Calculated properties

perovskite-type LuRh3B by DFT-PBEsol → D_calc 11.72 g/cm3, mean nearest-neighbor separation 2.232 angstrom, unit cell dimension a 4.123 angstrom, average Lu-site bond length (12 nearest neighbors) 2.915 angstrom [experiment: a = 4.126 Å (powder)]
antifluorite K2S by DFT-PBEsol → D_calc 1.875 g/cm3, mean nearest-neighbor separation 3.165 angstrom, unit cell dimension a 7.309 angstrom, average K-site bond length (4 nearest neighbors) 3.165 angstrom [experiment: density = 1.74 g/cm³ (cubic, 298 K), a = 7.406 Å (cubic)]
MgPbSe2 (space group P4/mmm, #123) by DFT-PBEsol → average DOS within approximately ±0.4 eV of the Fermi level 0.049 states/eV per atom, polycrystalline shear modulus in the Voigt-Reuss-Hill approximation 32.62 GPa, E_Hill 82.17 GPa, largest normal-mode wavenumber at the simulation cell's Brillouin-zone center 135.3 cm^-1, ΔH_mix relative to PbSe (Fm-3m) and MgSe (Fm-3m) 121.6 meV per atom, VRH Poisson's ratio 0.259
rock salt NaF (space group Fm-3m, #225), under biaxial strain of +1% in the (001) plane by DFT-PBEsol → D_calc 2.738 g/cm3, mean nearest-neighbor separation 2.313 angstrom, smallest first-neighbour distance of fluorine 2.313 angstrom, distance from F to its farthest first-shell neighbor 2.346 angstrom, (001) out-of-plane strain -0.416 % [experiment: unstrained NaF (villiaumite, cubic, Fm-3m): density = 2.79 g/cm³]
TiRhIrAl (space group P4mm, #99) by DFT-PBEsol → in-plane ρλ product 7.550 10⁻¹⁶ Ω m², ρλ figure of merit for c-axis transport 36.12 10⁻¹⁶ Ω m²
alpha-GeTe, P = 1 GPa by MACE-MPA-0 (machine-learned potential) → atomic volume 27.6 Å3/atom [experiment: GeTe (Fm-3m) at ambient pressure: volume = 27.16 Å³/atom (diffraction)]
A15 Zr3Au (space group Pm-3n) by PET-OMAD-S (machine-learned potential) → polycrystalline longitudinal elastic wave velocity v_l 4.533 km/s, transverse sound velocity v_t of the polycrystalline aggregate 2.500 km/s, Debye characteristic temperature from elastic data 304.6 K
cubic ZnS, (001) plane strained biaxially by +3%, remaining dimensions unchanged by DFT-r2SCAN → m_e* 0.19 m0 [experiment: unstrained ZnS (zincblende, F-43m): electron mass = 0.34 m_e (average mass at zone centre)]
InGaN2 (space group P-4m2, #115) by DFT-PBEsol → calculated bandgap 0.29 eV [experiment: In0.5Ga0.5N (alloy, wurtzite, P63mc): band gap = 1.75 eV (film, 295 K, optical absorption)]
D022 VAl3 by DFT-PBEsol (remark: doubtful) → average DOS within approximately ±0.2 eV of the Fermi level 0.205 states/eV per atom
cristobalite-type BPO4, under biaxial strain of +1% in the (001) plane by DFT-PBEsol → stiffness matrix element C33 152.0 GPa, stiffness matrix element C44 59.51 GPa, energy difference ΔE with respect to the unstrained lattice 0.435 meV per atom, average of the two in-plane principal stresses (tension taken as positive) 0.822 GPa, VRH Poisson's ratio 0.104, polycrystalline longitudinal elastic wave velocity v_l 7.012 km/s
InTe (space group Fm-3m), at 6 GPa by PET-OMAD-S (machine-learned potential) → polycrystalline shear modulus in the Voigt-Reuss-Hill approximation 22.62 GPa, E_Hill 61.91 GPa, stiffness matrix element C11 144.6 GPa, stiffness matrix element C12 45.31 GPa, stiffness matrix element C44 12.52 GPa, VRH Poisson's ratio 0.368
MgSiS3 (space group R-3, #148) by DFT (LDA) → calculated bandgap 1.44 eV
MgO, +0.8% uniaxial deformation along [001] by DFT-PBEsol → m_e* 0.34 m0
K3LiF4 (space group Pm-3m, #221) by optB88-vdW (remark: doubtful: the cell and its end members may not have kept one structure) → ΔH_mix relative to LiF (Fm-3m) and KF (Fm-3m) 167.4 meV per atom
WC-type NbN, under biaxial strain of +2% in the (11-20) plane by DFT-r2SCAN → average DOS within approximately ±0.2 eV of the Fermi level 0.070 states/eV per atom, energy difference ΔE with respect to the unstrained lattice 19.52 meV per atom, average of the two in-plane principal stresses (tension taken as positive) 14.10 GPa
LaRh2B2C (space group I4/mmm, #139) by PET-OMat-S (machine-learned potential) → E_form -0.62 eV atom⁻¹
Al3PAsSb (space group Imm2, #44) by PET-OMAD-S (machine-learned potential) (remark: doubtful) → direction-averaged lattice contribution to the thermal conductivity at 300 K 27.31 W/(m·K), κ_l,avg (300 K, no isotope scattering) 27.60 W/(m·K)
Li3Sb (space group Fm-3m) by HSE06@PBE → calculated minimum vertical band gap 3.167 eV [experiment: Li3Sb (Fm-3m): smallest direct gap = 3.1 eV (film, optical)]
TiCuAl (space group I4mm, #107) by DFT-r2SCAN → average DOS within approximately ±0.2 eV of the Fermi level 0.655 states/eV per atom, average Fermi velocity 3.266 10⁵ m/s
rock-salt BaS (space group Fm-3m), -1% biaxial strain in the (001) plane by PW91 → calculated bandgap 2.19 eV [experiment: unstrained BaS (Fm-3m): band gap = 4.0 eV]
MgGeN2 (space group R-3m, #166) by DFT-PBEsol → m_e* 0.39 m0
zinc-blende AlP (space group F-43m) by DFT-PBE → atomic volume 20.9 Å3/atom
HfZr2C2N (space group P3m1, #156) by DFT (LDA) → average DOS within approximately ±0.2 eV of the Fermi level 0.173 states/eV per atom
rutile MgF2 (space group P4_2/mnm, #136) by PET-OMat-S (machine-learned potential) → atomic volume 11.4 Å3/atom [experiment: volume = 10.73 Å³/atom (diffraction)]
RbYS2 (space group R-3m, #166), using the KYS2 cell parameters by DFT (LDA) → calculated bandgap 1.90 eV [experiment: RbYS2 (R-3m): band gap = 4.04 eV (doped, band edge in photoluminescence excitation)]
B1 PbS, P = 2 GPa by PET-OMAD-S (machine-learned potential) → B_0 61 GPa [experiment: PbS (cubic, Fm-3m) at ambient pressure: bulk modulus = 62 GPa (polycrystal, 293 K)]
cubic CdF2 by DFT-r2SCAN → unit cell dimension a 5.404 angstrom, D_calc 6.332 g/cm3, mean nearest-neighbor separation 2.340 angstrom, smallest first-neighbour distance of fluorine 2.340 angstrom, distance from F to its farthest first-shell neighbor 2.340 angstrom [experiment: a = 5.393 Å (300 K), density = 6.382 g/cm³ (293 K, given as specific gravity)]
AgCuTi2 (space group P3m1, #156) by WC → average DOS within approximately ±0.2 eV of the Fermi level 0.852 states/eV per atom, average Fermi velocity 1.964 10⁵ m/s
fcc Ca (space group Fm-3m, #225), under biaxial strain of -1.5% in the (001) plane by DFT-r2SCAN → atomic volume 42.7 Å3/atom [experiment: unstrained Ca (Fm-3m): volume = 43.34 Å³/atom (diffraction)]
cubic Li2S by DFT (LDA) → B_0 46 GPa [experiment: bulk modulus = 52 GPa]
ZnTe, P = 0.5 GPa by SevenNet-l3i5+D3(BJ) (machine-learned potential) → atomic volume 28.1 Å3/atom [experiment: ZnTe (F-43m) at ambient pressure: volume = 28.22 Å³/atom (diffraction)]